Computed values

| compound | symmetry | case | method | remark | result | observed |
|---|---|---|---|---|---|---|
| Ga₂Al₄N₅As | Cm | - | HSE06 | - | mean atomic volume 12.3 Å^3/atom | - |
| InAl₂P₃ | I4̄m2 | biaxially strained by +1% in the (001) plane | HSE06 | - | theoretical minimum vertical band gap 2.525 eV | - |
| δ-hafnium nitride | - | under uniaxial strain of -0.8% in the [111] direction | optB88-vdW | - | mean atomic volume 11.5 Å^3/atom | unstrained HfN (Fm-3m): volume 11.53 Å³/atom (diffraction) |
| Ti2TaGe2Si4 | C222 | - | r2SCAN | - | formation energy from the elements -0.43 eV atom⁻¹ | - |
| TaZr2Mn | Immm | - | LDA | - | formation energy from the elements 0.08 eV atom⁻¹ | - |
| zinc-blende beryllium selenide | - | - | r2SCAN | - | theoretical energy band gap 3.13 eV | band gap 4.0 eV |
| Y₂Pt₃Zn | R3̄m | - | MACE-MPA-0 (machine-learned potential) | - | elastic constant C44 29.65 GPa; polycrystalline Poisson's ratio ν (Hill average) 0.341; isotropic aggregate VP 3.978 km/s; transverse sound velocity vt of the polycrystalline aggregate 1.953 km/s; Debye temperature derived from elastic moduli 245.7 K | - |
| Li₂BaCaAs₂ | P3̄m1 | - | PET-OMat-S (machine-learned potential) | - | softest optical mode frequency at q = 0 (negative if unstable) 70.75 cm⁻¹ | - |
| SrIr₃B₂ | P6/mmm | - | SG4 | - | formation energy from the elements -0.48 eV atom⁻¹ | - |
| TaW₂Mo₅ | I4/mmm | - | EAM (force field) | - | elastic constant C44 119.5 GPa; polycrystalline Poisson's ratio ν (Hill average) 0.308; isotropic aggregate VP 5.741 km/s; transverse sound velocity vt of the polycrystalline aggregate 3.023 km/s; Debye temperature derived from elastic moduli 399.4 K | - |
| MgAg2Zn | Fm-3m | - | PET-OMAD-S (machine-learned potential) | - | mean atomic volume 16.2 Å^3/atom | volume 16.78 Å³/atom (diffraction) |
| Sn₄TiS₄Se₆ | P3m1 | - | LDA | doubtful: the gap is so narrow that the bands may be inverted | hole eff. mass (directional harmonic avg.) 0.165 mₑ | - |
| WAlSe₄ | Cmmm | - | r2SCAN | - | mean atomic volume 22.5 Å^3/atom | - |
| Na₂LaBiS₄ | P2/m | under uniaxial strain of +0.5% in the [100] direction | DD-r2SCANH | - | theoretical minimum vertical band gap 3.315 eV | - |
| dicobalt silicide (Co₂Si) | P6̄2m | - | LDA | doubtful: it includes the strain energy of another functional's geometry | formation energy from the elements -0.41 eV atom⁻¹ | Co2Si (Pnma): formation enthalpy -115 kJ/mol (298 K) |
| CdHg6Se7 | R3m | - | PBEsol | without LO-TO splitting | highest phonon wavenumber at q = 0 (without LO–TO splitting) 183 cm⁻¹ | - |
| Pb3CdS4 | Pmmm | - | HSE06 | - | formation energy from the elements -0.56 eV atom⁻¹ | - |
| P4SeS | P-1 | - | r2SCAN+rVV10 | - | formation energy from the elements -0.03 eV atom⁻¹ | - |
| NbCoPdSi₂ | I4̄m2 | - | r2SCAN+SOC | - | electronic density of states near the Fermi level (within about 0.2 eV) 0.451 states/eV per atom; highest spin moment of any atom 1.004 μB; maximum absolute m_orb over all atomic sites 0.040 μB | - |
| Ga2AlN2As | P3m1 | - | r2SCAN | - | phonon-limited basal-plane resistivity at 300 K 32.11 μΩ·cm; phonon-induced electrical resistivity in the c direction at 300 K 56.65 μΩ·cm; electron-phonon mass enhancement parameter λ 0.241; electron mean free path λ (300 K) 17.51 nm | - |
| LiZrPtGa | F-43m | +4.5% biaxial strain in the (001) plane | PBEsol | without LO-TO splitting | highest phonon wavenumber at q = 0 (without LO–TO splitting) 377 cm⁻¹ | - |
| Ti₄AsN₂S | P6̄m2 | - | BEEF-vdW | - | theoretical energy band gap 0.00 eV | - |
| V2CGe | P63/mmc | - | RPA@r2SCAN | - | formation energy from the elements -0.52 eV atom⁻¹ | - |
| SrMnAs | P4/nmm | - | HSE06+D3(BJ) | not the ground state; doubtful: it relaxed to a cell whose proportions differ from the given one's by over 8% | incompressibility 48 GPa | - |